Computed values

Q: What does PET-OMat-S (machine-learned potential) give for the Al5Cu3NiCo(110) surface [P4mm, no. 99] (thickness t = 4.1 Å)?
A: The surface formation energy is 1.3 J/m^2.

Task: estimate the PBEsol result for SnSTe [Imma, no. 74].
Answer: density of states N(E) averaged over approximately EF ± 0.4 eV 0.275 states/eV per atom

Q: What does r2SCAN give for a neutral Pt-on-In antisite (Pt_In) (site 2 of 2) in In3PtTi12 [P4/mmm, no. 123] (relative to the pure elements, supercell of 32 atoms)?
A: The energy of formation is -1.4 eV.

Task: estimate the PET-OMat-S (machine-learned potential) result for SnZrMoHfSe8 [P-1, no. 2] (remark: doubtful: it includes the strain energy of another functional's geometry).
Answer: ΔEf -0.8 eV/atom

Q: What does MGGAC give for Nb4GaTe6Se2 [Imm2]?
A: The density of states N(E) averaged over approximately EF ± 0.4 eV is 0.396 states/eV per atom.

Task: estimate the HSE06 result for a substitutional Sb impurity at the Ge site (Sb_Ge) in double perovskite La2MgGeO6 (1 out of 7).
Answer: computed largest gap near EF 4.192 eV, computed energy gap between occupied and unoccupied states 1.302 eV, total spin moment per cell 1 μ_B and highest spin moment of any atom 0.229 μ_B

In the lab, Sn2Nd2O7 (Fd-3m) shows a = 10.578 Å (polycrystal, X-ray diffraction).
Q: What does PBEsol give for Sn2Nd2O7 [Fd-3m, no. 227]?
A: The lattice parameter a is 10.55 Å.

Task: estimate the r2SCAN result for Cl substituting for O (site 3 of 4) in Ba2LaCu3O7 [P4mm] (1 in 28) (remark: doubtful).
Answer: substitutional energy 1.5 eV

Q: What does MS-PBEl give for the (001) surface of Li2SnF6 [P42/mnm] (13.8 Å film)?
A: The E_vac − E_CBM is 2.7 eV.

Q: What does HSE06 give for the TaVC2(100) surface [C2/m, no. 12] (thickness t = 19.4 Å)?
A: The electron work function is 3.9 eV.

Q: What does r2SCAN give for the (11-20) surface of Ba5Sr2Au2 [P-3m1] (6.7 Å film)?
A: The electron work function is 2.4 eV.

Q: What does PBEsol give for the pyrite-type GeN2(001) surface [Pa-3, no. 205] (thickness t = 4.7 Å)?
A: The surface formation energy is 1.8 J/m^2.

Task: estimate the r2SCAN+rVV10 result for a neutral Au-on-In antisite in Ca3AuIn3Ge2 [P31m] (27-atom cell, from the pure elements) (remark: doubtful: it includes the strain energy of another functional's geometry).
Answer: energy of formation 0.0 eV

Task: estimate the EAM (force field) result for CoPtNi3 [I4mm].
Answer: elastic stiffness constant C44 98.50 GPa, polycrystalline Poisson's ratio ν (Hill average) 0.347, longitudinal wave speed cL in a polycrystal 4.649 km/s, vt (polycrystal) 2.248 km/s and Debye temperature from elastic constants 332.7 K

Task: estimate the r2SCAN result for the ZnMn2O6(10-10) surface [P-31m, no. 162] (thickness t = 12.4 Å).
Answer: net magnetic moment μ 0.4 μ_B/atom

Q: What does r2SCAN give for the Cu6Ag(110) surface [Immm, no. 71] (thickness t = 6.3 Å)?
A: The electron work function is 4.7 eV.